zinc beryllium sulfide ZnBeS₂ (I4̄2d) | DFT-HSE06 | theoretical minimum direct band gap: 4.14 eV | crystal density: 3.41 g/cm³ | energy above the convex hull of competing phases: 18 meV per atom
intermetallic TaPtAl (P6₃/mmc), neutral Al vacancy, Al-rich | DFT-r2SCAN | E_f: 2.4 eV
aluminum nitride AlN (Cmc2₁), (0 1 0)-oriented surface | DFT-r2SCAN | E_vac − E_VBM: 5.9 eV; vs experiment: AlN (P63mc): ionisation energy = 9.5 eV (air-exposed epitaxial film, unchanged after sputter and anneal, synchrotron ARUPS)
HfSiO₄ (I4₁/amd) | DFT-HSE06 | formation energy from the elements: -3.3 eV per atom; vs experiment: formation enthalpy = -2050 kJ/mol, or -3.542 eV/atom (powder, 298 K, drop solution calorimetry)